DFT results

Within PET-OMat-S+D3(BJ) (machine-learned potential), rhombohedral Y2Sc3N5 [R-3m] (remark: without LO-TO splitting) is found to have a highest zone-center phonon of 611 cm-1.
tetragonal TiCo2Al [P4/mmm] (+3% equibiaxial strain in (110)) was studied in PBE+D2, where its density of states within about 0.2 eV of the Fermi level equals 0.618 states/eV per atom, its mean Fermi velocity equals 2.733 10⁵ m/s, its spin polarisation near the Fermi level equals 42.39 % and its largest spin moment on one atom equals 0.544 μB. Measurements on unstrained TiCo2Al (Fm-3m) find an ordered moment of 0.35 μB (for Co).